Crystal	Symmetry	Case	measured	Functional	Remark	Result
MgLaPd2Ga	I-4m2	Pb_Ga, site fraction 1/5	-	r2SCAN meta-GGA	-	density of states within about 0.4 eV of the Fermi level 0.571 states/eV per atom
AuAsO4	I-4	-	-	MACE-MPA-0 (machine-learned potential)	-	volume 14.7 Å³/atom
Sb2S2Te	R-3m	ultrathin sheet, 2-layer stack	-	HSE06+D3	-	mean distance to the nearest neighbour 2.755 Å; height between the outermost atoms 16.63 Å; mean spacing of the layers 9.773 Å
Pb6S5	C2/m	(1 1 0) surface, 5.9 Å thick layer	-	N12	-	computed band gap 0.00 eV
Pd5Zn2Si	Pbam	(1 0 0) surface, 8.1 Å thick layer	-	r2SCAN+D3(BJ)	doubtful: it includes the strain energy of another functional's geometry	surface energy 1.91 J/m2
Zn14MgSi13O42	R3	-	-	r2SCAN+D3(BJ)	-	largest spin moment on one atom 0.138 μB
K5CuBi2	R-3m	-	-	BEEF-vdW	-	formation energy -0.33 eV/atom
TiTaMoAl	P4mm	(1 1 0) surface, 11.5 Å thick layer	-	HSE06 hybrid DFT	-	density of states within about 0.2 eV of the Fermi level 0.520 states/eV per atom
Ag7AuSn	Imm2	-	-	DFT (PBEsol)	-	bulk modulus 116 GPa
Mg4CuZn	I422	-	-	DFT (PBEsol)	-	lowest optical phonon at the zone centre (negative if imaginary) 123.2 cm⁻¹
Sc4PtCu2Al	R-3m	-	-	PET-MAD-S 1.6 (machine-learned potential)	-	elastic constant C44 40.54 GPa; Poisson's ratio (Hill average) 0.291; longitudinal speed of sound in a polycrystal 4.877 km/s; transverse speed of sound in a polycrystal 2.647 km/s; elastic Debye temperature 336.6 K
Ag3CuCo2Sn2	R-3m	neutral Sn vacancy, 32-atom cell, from the pure elements	-	vdW-DF-C09	doubtful: it includes the strain energy of another functional's geometry	formation energy 2.57 eV
Al7N4P3	Cm	O substituting for P (site 3 of 3), 1 in 6	-	HSE06 hybrid DFT	doubtful: it includes the strain energy of another functional's geometry	substitution energy -3.18 eV
MgZn3O4	P21/m	(0 1 0) surface, 4.5 Å thick layer	MgZn3O4 (alloy, P63mc): band gap 3.83 eV (film, optical absorption)	DFT-LDA	-	computed band gap 0.00 eV
W3Mo2	Fmmm	(0 1 0) surface, 6.7 Å thick layer	-	SevenNet-l3i5 (machine-learned potential)	-	surface energy 2.83 J/m2
HfAuAl	P-6m2	-	-	MS1	-	formation energy -0.68 eV/atom
MgSc3O	Pm-3m	Mg_Sc^{0}, supercell size: 40 atoms	-	vdW-DF-cx	-	density of states within about 0.4 eV of the Fermi level 0.735 states/eV per atom
TiCu2	Fd-3m	Pd substituting for Cu, 1 in 16	-	optB86b-vdW	-	density of states within about 0.4 eV of the Fermi level 1.097 states/eV per atom; spin polarisation near the Fermi level 32.90 %; net spin moment of the cell 13.65 μB; largest spin moment on one atom 1.105 μB
MnSb2S4	P-1	Br substituting for S (site 2 of 4), 1 in 16	-	r2SCAN+rVV10	not the ground state	lattice constant a 3.913 Å; lattice constant b 6.508 Å; lattice constant c 13.99 Å; mean distance from the doped site to its 3 nearest neighbours 2.919 Å; change in volume per atom 2.037 %
Rb2Mn3O4	P-1	Fe_Mn (site 2 of 2), site fraction 1/12	-	r2SCAN+rVV10	not the ground state	net spin moment of the cell 59 μB; largest spin moment on one atom 4.171 μB
VPd3Cu2	P4/mmm	-	-	DFT (PBEsol)	-	volume 13.2 Å³/atom
K2MgH4Cr2O10	P-1	Ta_Cr, site fraction 1/6	-	r2SCAN meta-GGA	-	net spin moment of the cell 1 μB; largest spin moment on one atom 0.761 μB
Ti3Co2	P4/mmm	-	-	PET-OMat-S (machine-learned potential)	-	bulk modulus 142 GPa
PtPd6Au2	C2/m	(0 0 1) surface, 15.8 Å thick layer	-	SCAN+rVV10	-	density of states within about 0.2 eV of the Fermi level 1.556 states/eV per atom
Pt2SnBi	P-6m2	N_i^{0}, 32-atom supercell, referenced to the pure elements	-	MACE-MPA-0 (machine-learned potential)	-	formation energy 2.73 eV
rubidium ozonide	P21/c	(0 0 1) surface, 3.7 Å thick layer	-	SevenNet-0 (machine-learned potential)	-	surface energy 0.11 J/m2
Sc5Si3	P63/mcm	Ge substituting for Sc (8-fold site), 1 in 20	-	DFT (PBEsol)	-	substitution energy 1.51 eV
RhSn4	Ccce	(010) surface, 11.5 Å film	-	HSE06 hybrid DFT	doubtful: it includes the strain energy of another functional's geometry	surface energy 0.62 J/m2
Rb2Ni3S4	Fmmm	(110) surface, 5.0 Å film	-	HISS	doubtful: it includes the strain energy of another functional's geometry	surface energy 0.81 J/m2
In7Sn2	P-31m	-	-	r2SCAN+SOC	doubtful	density of states within about 0.4 eV of the Fermi level 0.454 states/eV per atom
RbUO3	Pm-3m	Cs substituting for Rb, 1 in 8	-	LDA+U	-	net spin moment of the cell 8 μB; largest spin moment on one atom 0.856 μB
Na2Ga2GeSe6	Fdd2	Va_Na^{0}, supercell size: 44 atoms	-	DD-RSH-CAM	doubtful	computed widest gap near the Fermi level 1.805 eV